Calculated properties

- Ni5SiAs in P4/mmm, +0.5% uniaxial strain along [001]: DFT-PBEsol (remark: without LO-TO splitting) top optical phonon 328 cm-1
- GaNbO4 in P21212: DFT-PBEsol (remark: without LO-TO splitting) top optical phonon 815 cm-1
- Ti6Nb2VZn3 in Cmmm: PET-OMat-S (machine-learned potential) (remark: without LO-TO splitting) top optical phonon 246 cm-1
- As4Se5 in P21/m, on the lattice of As4S5: rVV10 (remark: without LO-TO splitting) top optical phonon 237 cm-1
- RbTaF6 in Fm-3m: PET-MAD-S 1.6 (machine-learned potential) (remark: without LO-TO splitting) top optical phonon 681 cm-1
- Sc2ZnAl3 in R-3m, -0.75% biaxial strain in the (0001) plane: DFT (r2SCAN) (remark: without LO-TO splitting) top optical phonon 466 cm-1
- NaAlSnS4 in I-4: SevenNet-l3i5 (machine-learned potential) (remark: without LO-TO splitting) top optical phonon 430 cm-1
- CaZnOS in P63mc, +0.75% uniaxial strain along [11-20]: r2SCAN+D3(BJ) (remark: without LO-TO splitting) top optical phonon 628 cm-1
- MgPb2SSe2 in P-3m1: DFT-PBEsol (remark: without LO-TO splitting) top optical phonon 254 cm-1
- Sn3S5Se in P31m, +1.5% biaxial strain in the (0001) plane, other dimensions held: rVV10 (remark: without LO-TO splitting) top optical phonon 294 cm-1
- Na2SrOsO6 in Fm-3m: MACE-MPA-0 (machine-learned potential) (remark: without LO-TO splitting) top optical phonon 850 cm-1
- Nb8Al in Fmmm: SevenNet-l3i5 (machine-learned potential) (remark: without LO-TO splitting) top optical phonon 321 cm-1
- LaHTeSe in Pm: PET-MAD-S 1.6+D3(BJ) (machine-learned potential) (remark: without LO-TO splitting) top optical phonon 2354 cm-1
- ZrNbAs in I4/mmm: PET-OMat-S (machine-learned potential) (remark: without LO-TO splitting) top optical phonon 271 cm-1
- Ta2Se in P4/nmm: HSE06+D3(BJ) (remark: without LO-TO splitting) top optical phonon 234 cm-1
- Ruddlesden-Popper Sr2TiO4 in I4/mmm: r2SCAN+D3(BJ)-ATM (remark: without LO-TO splitting) top optical phonon 569 cm-1; vs lab value: highest zone-centre phonon = 578 cm⁻¹ (powder, Raman)
- WC-type MoN in P-6m2, +1.5% shear strain between [1-100] and [11-20]: hybrid DFT (HSE06) (remark: without LO-TO splitting) top optical phonon 523 cm-1
- Mg2PtZn3 in R-3m: hybrid DFT (HSE06) (remark: without LO-TO splitting) top optical phonon 289 cm-1
- MgCd2ZnS4 in Pmm2: PET-MAD-S 1.6+D3(BJ) (machine-learned potential) (remark: without LO-TO splitting) top optical phonon 360 cm-1
- TiRu2Ge in Fm-3m: DFT (LDA) (remark: without LO-TO splitting) top optical phonon 251 cm-1
- BaMgTl2Cl6 in R-3, on the lattice of SrMgTl2Cl6: GAM (remark: without LO-TO splitting) top optical phonon 264 cm-1
- In3B2P2Sb3 in R3m: DFT (r2SCAN) (remark: without LO-TO splitting) top optical phonon 540 cm-1
- Cd2Zn3S2Se3 in R3m, +2% biaxial strain in the (11-20) plane: Stillinger-Weber (force field) (remark: without LO-TO splitting) top optical phonon 418 cm-1
- La7In in Fm-3m: hybrid DFT (HSE06) (remark: without LO-TO splitting) top optical phonon 91 cm-1
- TaRhNiCu in I-4m2: DFT-PBEsol (remark: without LO-TO splitting) top optical phonon 234 cm-1
- MgCd2Zn2Te5 in R3m: PET-MAD-S 1.6 (machine-learned potential) (remark: without LO-TO splitting) top optical phonon 284 cm-1
- Cd2SnO4 in Pbam, +2.4% biaxial strain in the (100) plane: hybrid DFT (HSE06) (remark: without LO-TO splitting) top optical phonon 621 cm-1
- BaScSiF in P4/nmm, +0.75% biaxial strain in the (100) plane: HISS (remark: without LO-TO splitting) top optical phonon 327 cm-1
- rocksalt InN, +4.5% shear strain between [110] and [001]: DFT-PBEsol (remark: without LO-TO splitting) top optical phonon 274 cm-1; vs lab value: InN (F-43m): highest zone-centre phonon = 457 cm⁻¹ (film, Raman scattering)
- B2 RuAl in Pm-3m, +0.75% biaxial strain in the (110) plane: DFT (r2SCAN) (remark: without LO-TO splitting) top optical phonon 325 cm-1
- YZr2B6 in P6/mmm: DFT-PBEsol (remark: without LO-TO splitting) top optical phonon 780 cm-1
- Mo2S2SeTe in Cm, +2% biaxial strain in the (100) plane: HSE06+D3(BJ) (remark: without LO-TO splitting) top optical phonon 451 cm-1